First-principles data

harmonic phonons (r²SCAN+U, with PBEsol+U's Born charges) gives Na3Li3Cr2F12 (Ia-3d, No. 230) a softest zone-centre optic mode frequency (r²SCAN+U, negative when imaginary) of 70 cm-1, an ω_max(Γ) (r2SCAN+U, no LO-TO splitting) of 629 cm-1, a minimum phonon frequency over cell-doubling q-points calculated with r2SCAN+U (negative values indicate imaginary modes) of 69 cm-1, an imaginary soft-mode frequency from r2SCAN with a Hubbard U correction (most negative value, 0 if none) of 0 cm-1, a phonon ω_max (r2SCAN+U) of 650 cm-1 and an average phonon frequency (r2SCAN+U) of 307 cm-1.
r²SCAN+U, harmonic predicts that Li2Ni5FeO8 (Cmmm, No. 65) has a softest zone-centre optic mode frequency (r²SCAN+U, negative when imaginary) of 176 cm-1, an ω_max(Γ) (r2SCAN+U, no LO-TO splitting) of 568 cm-1, a minimum phonon frequency over cell-doubling q-points calculated with r2SCAN+U (negative values indicate imaginary modes) of 105 cm-1, an imaginary soft-mode frequency from r2SCAN with a Hubbard U correction (most negative value, 0 if none) of 0 cm-1, a phonon ω_max (r2SCAN+U) of 577 cm-1 and an average phonon frequency (r2SCAN+U) of 334 cm-1.
harmonic phonons (r²SCAN+U, with PBEsol+U's Born charges) gives monoclinic Li2MnO3 a softest zone-centre optic mode frequency (r²SCAN+U, negative when imaginary) of 207 cm-1, an ω_max(Γ) (r2SCAN+U, no LO-TO splitting) of 647 cm-1, a minimum phonon frequency over cell-doubling q-points calculated with r2SCAN+U (negative values indicate imaginary modes) of 97 cm-1, an imaginary soft-mode frequency from r2SCAN with a Hubbard U correction (most negative value, 0 if none) of 0 cm-1, a phonon ω_max (r2SCAN+U) of 718 cm-1 and an average phonon frequency (r2SCAN+U) of 418 cm-1. Experiment gives it a highest zone-centre phonon of 603 cm⁻¹ (monoclinic layered, powder, 300 K, micro-Raman).
harmonic phonons (r²SCAN+U, with PBEsol+U's Born charges) predicts that LiNiO2 (P21/c, No. 14) has a softest zone-centre optic mode frequency (r²SCAN+U, negative when imaginary) of 169 cm-1, an ω_max(Γ) (r2SCAN+U, no LO-TO splitting) of 599 cm-1, a minimum phonon frequency over cell-doubling q-points calculated with r2SCAN+U (negative values indicate imaginary modes) of 87 cm-1, an imaginary soft-mode frequency from r2SCAN with a Hubbard U correction (most negative value, 0 if none) of 0 cm-1, a phonon ω_max (r2SCAN+U) of 650 cm-1 and an average phonon frequency (r2SCAN+U) of 385 cm-1. When LiNiO2 (R-3m) is measured, the highest zone-centre phonon is 545 cm⁻¹ (powder, Raman scattering).
harmonic phonons (r²SCAN+U, with PBEsol+U's Born charges) predicts that Li4MnOF4 (I4/mmm, No. 139) has a softest zone-centre optic mode frequency (r²SCAN+U, negative when imaginary) of 106 cm-1, an ω_max(Γ) (r2SCAN+U, no LO-TO splitting) of 603 cm-1, a minimum phonon frequency over cell-doubling q-points calculated with r2SCAN+U (negative values indicate imaginary modes) of 59 cm-1, an imaginary soft-mode frequency from r2SCAN with a Hubbard U correction (most negative value, 0 if none) of 0 cm-1, a phonon ω_max (r2SCAN+U) of 678 cm-1 and an average phonon frequency (r2SCAN+U) of 295 cm-1.
harmonic phonons (r²SCAN+U, with PBE+U's Born charges) gives MgVO2 (P4/mmm, No. 123) a softest zone-centre optic mode frequency (r²SCAN+U, negative when imaginary) of 242 cm-1, an ω_max(Γ) (r2SCAN+U, no LO-TO splitting) of 510 cm-1, a minimum phonon frequency over cell-doubling q-points calculated with r2SCAN+U (negative values indicate imaginary modes) of 161 cm-1, an imaginary soft-mode frequency from r2SCAN with a Hubbard U correction (most negative value, 0 if none) of 0 cm-1, a phonon ω_max (r2SCAN+U) of 678 cm-1 and an average phonon frequency (r2SCAN+U) of 364 cm-1.
harmonic phonons (r²SCAN+U, with PBE+U's Born charges) predicts that LiNi2FeO4 (I4/mmm, No. 139) has a softest zone-centre optic mode frequency (r²SCAN+U, negative when imaginary) of 167 cm-1, an ω_max(Γ) (r2SCAN+U, no LO-TO splitting) of 512 cm-1, a minimum phonon frequency over cell-doubling q-points calculated with r2SCAN+U (negative values indicate imaginary modes) of 130 cm-1, an imaginary soft-mode frequency from r2SCAN with a Hubbard U correction (most negative value, 0 if none) of 0 cm-1, a phonon ω_max (r2SCAN+U) of 613 cm-1 and an average phonon frequency (r2SCAN+U) of 344 cm-1.
harmonic phonons (r²SCAN+U, with PBEsol+U's Born charges) predicts that LiCoF4 (P21/c) has a softest zone-centre optic mode frequency (r²SCAN+U, negative when imaginary) of 62 cm-1, an ω_max(Γ) (r2SCAN+U, no LO-TO splitting) of 596 cm-1, a minimum phonon frequency over cell-doubling q-points calculated with r2SCAN+U (negative values indicate imaginary modes) of 67 cm-1, an imaginary soft-mode frequency from r2SCAN with a Hubbard U correction (most negative value, 0 if none) of 0 cm-1, a phonon ω_max (r2SCAN+U) of 667 cm-1 and an average phonon frequency (r2SCAN+U) of 302 cm-1.